{"formula": "niobium diphosphide", "sg": "C2/m", "case": "biaxially strained by +0.5% in the (001) plane", "xc": "PET-OMat-S (machine-learned potential)", "average volume per atom [Å³ per atom]": 16.4}
{"formula": "niobium(II) oxide", "sg": "Pm-3m", "case": "uniaxial [111] strain of +1%", "xc": "OFR2", "average volume per atom [Å³ per atom]": 12.4, "experiment": "unstrained NbO (Pm-3m): volume = 12.44 Å³/atom (diffraction)"}
{"formula": "elemental rhodium", "sg": "P63/mmc", "case": "biaxially strained by -1% in the (0001) plane", "xc": "r2SCAN", "ρab (phonon-limited, 300 K) [uOhm cm]": 7.537, "c-axis electron-phonon resistivity at 300 K [uOhm cm]": 6.786, "electron-phonon coupling constant λ": 0.433, "mean free path of electrons at 300 K [nm]": 6.135, "experiment": "unstrained Rh (Fm-3m): resistivity = 4.33 μΩ cm (273 K), resistivity = 4.3 μΩ cm (polycrystal, 273 K, handbook value), electron–phonon coupling constant = 0.27 (empirical, from tunnelling, Tc and specific heat)"}
{"formula": "Hg2 Mg4 S3 Se2 Te1", "sg": "C2", "xc": "PBEsol", "average volume per atom [Å³ per atom]": 26.2}
{"formula": "In1 Li5 O4", "sg": "P2/m", "xc": "r2SCAN", "formation enthalpy [eV per atom]": -2.02}
{"formula": "Ge1 N4 Si1 Zn2", "sg": "I-42m", "case": "[001] axis strained by -3%, remaining dimensions unchanged", "xc": "PBEsol", "lowest zone-center optical phonon frequency (negative if imaginary) [cm^-1]": 184.8}
{"formula": "As5 Ga4 In2 P1", "sg": "Pmm2", "case": "uniaxial [001] strain of -3.6%", "xc": "B3LYP", "average volume per atom [Å³ per atom]": 25.0}
{"formula": "Mg1 Se2 Sr1", "sg": "R3m", "xc": "PET-MAD-S 1.6 (machine-learned potential)", "Hill-averaged shear modulus GH [GPa]": 30.34, "Hill-averaged Young's modulus [GPa]": 76.12, "elastic modulus C11 [GPa]": 90.78, "elastic modulus C12 [GPa]": 37.85, "elastic modulus C13 [GPa]": 20.81, "elastic modulus C33 [GPa]": 126.0}
{"formula": "Al1 Ca3 Ga2 O14 Si2 Ta1", "sg": "C2", "xc": "r2SCAN+rVV10", "remark": "doubtful: it includes the strain energy of another functional's geometry", "excess enthalpy over a mechanical mixture of P321 Ca3Ga3Si2TaO14 and P321 Ca3Al3Si2TaO14 [meV/atom]": 0.358}
{"formula": "Au1 Ba2 Cu1", "sg": "R3m", "case": "uniaxial [1-100] strain of -1.2%", "xc": "HSEsol", "average volume per atom [Å³ per atom]": 37.2}
{"formula": "Ta1 Ti2 W5", "sg": "C2/m", "case": "biaxially strained by +4.5% in the (001) plane", "xc": "PBEsol", "average volume per atom [Å³ per atom]": 16.5}
{"formula": "Pt5Al3", "sg": "Cmmm", "xc": "r2SCAN", "average volume per atom [Å³ per atom]": 14.6}
{"formula": "K1 Sb1 Sr1", "sg": "P4/nmm", "xc": "MVS", "median of the optical transition energies [eV]": 4.079}
{"formula": "Au3 Hf1 S4", "sg": "P-43m", "xc": "HISS", "near-Fermi-level density of states (DOS, window half-width ≈ 0.2 eV) [states/eV per atom]": 0.695}
{"formula": "Cd1 Mn4 Nb1", "sg": "F-43m", "xc": "HSE06", "lowest zone-center optical phonon frequency (negative if imaginary) [cm^-1]": -56.98}
{"formula": "Pt1 Sr1 Te1", "sg": "I41md", "xc": "PBEsol", "formation enthalpy [eV per atom]": -1.05}
{"formula": "As1 Ga3 In1 N3", "sg": "P3m1", "xc": "HSE06", "remark": "doubtful: the cell is unstable against strain in DFT", "elastic modulus C11 [GPa]": 217.0, "elastic modulus C12 [GPa]": 102.0, "elastic modulus C13 [GPa]": 11.62, "elastic modulus C33 [GPa]": 56.87, "elastic modulus C44 [GPa]": -28.72}
{"formula": "hexagonal close-packed aluminium", "xc": "r2SCAN", "average volume per atom [Å³ per atom]": 16.0, "experiment": "Al (Fm-3m): volume = 16.41 Å³/atom (diffraction)"}
{"formula": "tetragonal yttrium dicarbide", "case": "biaxially strained by -1% in the (001) plane", "xc": "SOGGA", "lowest zone-center optical phonon frequency (negative if imaginary) [cm^-1]": 365.5}
{"formula": "Mg1 N1 Y2", "sg": "P63/mmc", "xc": "HSE06", "remark": "doubtful: it includes the strain energy of another functional's geometry", "formation enthalpy [eV per atom]": -0.86}
{"formula": "ordered CdAs1.25P0.75", "sg": "P2", "xc": "HSE06", "remark": "doubtful: it includes the strain energy of another functional's geometry", "excess enthalpy over a mechanical mixture of I4122 CdAs2 and I4122 CdP2 [meV/atom]": 18.47}
{"formula": "W3Ta8Mo", "sg": "Immm", "case": "at 16 GPa", "xc": "r2SCAN+SOC", "near-Fermi-level density of states (DOS, window half-width ≈ 0.4 eV) [states/eV per atom]": 0.871}
{"formula": "B1 C1 Ta1 V1", "sg": "P-6m2", "case": "in the VTaCN lattice", "xc": "r2SCAN", "near-Fermi-level density of states (DOS, window half-width ≈ 0.2 eV) [states/eV per atom]": 0.297, "mean Fermi velocity ⟨vF⟩ [10⁵ m/s]": 4.854, "direction-averaged Drude plasma frequency [eV]": 4.193, "in-plane Drude plasma frequency [eV]": 3.386, "c-axis Drude plasma frequency [eV]": 5.460, "ρ × λ (directional average) [10⁻¹⁶ Ω m²]": 14.66}
{"formula": "Mo2 Ta1", "sg": "Cmcm", "xc": "SCAN", "near-Fermi-level density of states (DOS, window half-width ≈ 0.2 eV) [states/eV per atom]": 0.488}